DFT results

Calculations on orthorhombic SiS2 with HSE06@PBE yield a calculated bandgap of 3.7 eV.
Calculations on NbTa6C7 (R-3m, rhombohedral) (+1% biaxial strain in the (0001) plane) with GGA-PBEsol yield a calculated bandgap of 0.0 eV.
Calculations on a sheet of Sb2SeTe2 (+2% biaxial strain in its plane) with revPBE yield a calculated bandgap of 0.6 eV.
Calculations on PbCdO2 (P4/nmm, tetragonal) with LDA (VWN) yield a calculated bandgap of 1.2 eV.
With rVV10, we obtain for PbYAsI2 (P-6m2, hexagonal) a calculated bandgap of 0.6 eV.
Calculations on Al2GaInO6 (R3, rhombohedral) (-1.5% uniaxial strain along [11-20]) with HSE06@PBE yield a calculated bandgap of 4.8 eV.
Calculations on 2H-WSe2 (+3% biaxial strain in the (0001) plane) with PBE+D3(BJ) yield a calculated bandgap of 0.8 eV. When unstrained WSe2 (P63/mmc) is measured, the band gap is 1.2 eV (indirect).
With r²SCAN, we obtain for Al2ScAs3 (P-6m2, hexagonal) a calculated bandgap of 0.0 eV.
Calculations on tetragonal PtS (-1% biaxial strain in the (001) plane) with HSE06@PBE yield a calculated bandgap of 1.5 eV. As measured, PtS (tetragonal, B17, P42/mmc) has a band gap of 0.64 eV (polycrystal, thermal gap, p-type).
Calculations on BiVSe4 (P-6m2) (+1.5% biaxial strain in the (0001) plane, other dimensions held) with PBE+D3(BJ) yield a calculated bandgap of 0.0 eV.
With LAK, we obtain for ZrTi4N5 (R-3m) (+0.8% biaxial strain in the (10-10) plane) a calculated bandgap of 0.0 eV.
With DFT-LDA, we obtain for Cu3TaTi2 (P3m1, trigonal) (at 5 GPa) a calculated bandgap of 0.0 eV.
Calculations on SnSi3O8 (C2/m) (+4.5% shear strain between [100] and [010]) with GGA-PBE yield a calculated bandgap of 3.0 eV.
With GGA-PBE, we obtain for AlAuO3 (C2/c, monoclinic) (on the lattice of AuGaO3) a calculated bandgap of 1.5 eV.
With HSE06@PBE, we obtain for MgCdSSe (P3m1) (+2.4% biaxial strain in the (10-10) plane) a calculated bandgap of 1.9 eV.
Calculations on HfZrSn2S8 (C2/m) (-0.5% uniaxial strain along [010]) with HSE06@PBE yield a calculated bandgap of 1.2 eV.
With GGA-PBE, we obtain for MgGeN2 (P3m1) (-0.8% biaxial strain in the (0001) plane) a calculated bandgap of 0.3 eV. In experiments on MgGeN2 (Pna21), the band gap is 4.28 eV (film, optical transmittance).
With HSE06@PBE, we obtain for Zr2SrBaO6 (P4/mmm, tetragonal) a calculated bandgap of 5.1 eV.
Calculations on Ga2AlN3 (Cc, monoclinic) (-1% uniaxial strain along [100]) with GGA-PBEsol yield a calculated bandgap of 2.5 eV. As measured, Ga2AlN3 (alloy, P63mc) has a band gap of 4.09 eV (film, photoluminescence peak).
Calculations on NbZr5 (Pmmm, orthorhombic) with DFT-LDA yield a calculated bandgap of 0.0 eV.
Calculations on rock salt ZnO with r²SCAN yield a calculated bandgap of 1.6 eV. Measurements on ZnO (P63mc) find a band gap of 3.4 eV (0 K).
With DFT-LDA, we obtain for CdTe a calculated bandgap of 0.5 eV. When CdTe (F-43m) is measured, the band gap is 1.44 eV (β, 300 K).
With GW (G0W0 from PBE), we obtain for Al2PAs (P3m1, trigonal) (+1% biaxial strain in the (0001) plane) a calculated bandgap of 2.3 eV.
With B3LYP, we obtain for Pb2GeSiO8 (Cmm2, orthorhombic) (on the lattice of Sn2GeSiO8) a calculated bandgap of 2.5 eV.
With LDA (VWN), we obtain for beta-GaS (P63/mmc) (+1.5% uniaxial strain along [1-100], other dimensions held) a calculated bandgap of 1.3 eV. Experiment gives unstrained GaS (beta, hexagonal layered, P63/mmc) a band gap of 2.62 eV (single crystal, 10 K, optical transmission).
Calculations on K2NiF4-type Ba2RuO4 (I4/mmm) (+2% uniaxial strain along [100]) with GGA-PBEsol yield a calculated bandgap of 0.0 eV.
Calculations on Sc2LaS4I (P4/mmm, tetragonal) (-1% uniaxial strain along [100]) with HSE03 yield a calculated bandgap of 1.3 eV.
Calculations on InYN2 (P-3m1, trigonal) with GGA-PBE yield a calculated bandgap of 0.8 eV.
With GGA-PBEsol, we obtain for CsCl-type CsI (Pm-3m) a calculated bandgap of 3.9 eV. Experimentally, CsI (Pm-3m) has a band gap of 6.2 eV.
Calculations on TiZrO4 (Pmn21, orthorhombic) (+3% uniaxial strain along [100]) with GGA-PBE yield a calculated bandgap of 3.2 eV. Experimentally, unstrained TiZrO4 (alloy, Pbcn) has a band gap of 3.65 eV (diffuse reflectance at room temperature).
Calculations on YMoSe3 (P3m1) with HSE yield a calculated bandgap of 0.0 eV.
Calculations on Zn2PdTi (Fm-3m, cubic) (+1.6% uniaxial strain along [110]) with revPBE yield a calculated bandgap of 0.0 eV.